Bi2O3 (P21/c): calculated and measured properties

Cohesive energy: measured: 1735.6 kJ/mol, or 3.5977 eV per atom (298.15 K, enthalpy of atomisation at 298 K); 3.61 eV per atom (heats of formation) | calculated: r²SCAN 3.84 eV/atom
Formation energy: measured: -577 kJ/mol, or -1.196 eV/atom (formation enthalpy, 298 K); -573.9 kJ/mol, or -1.19 eV/atom (formation enthalpy); -570.7 kJ/mol, or -1.183 eV/atom (formation enthalpy, 298 K); -571 kJ/mol, or -1.18 eV/atom (formation enthalpy, 298 K) | calculated: r²SCAN -1.253 eV/atom
Volume: measured: 16.47 Å³/atom (diffraction); 16.51 Å³/atom (diffraction) | calculated: r²SCAN 18.55 Å³/atom
Band gap: measured: 2.8 eV (approximate) | calculated: r²SCAN 2.76 eV
Density: measured: 9.4 g/cm³ (α, X-ray density); 9.2 g/cm³ (α, directly measured density); 9.371 g/cm³ (α (bismite), 298 K, X-ray density) | calculated: r²SCAN 8.34 g/cm³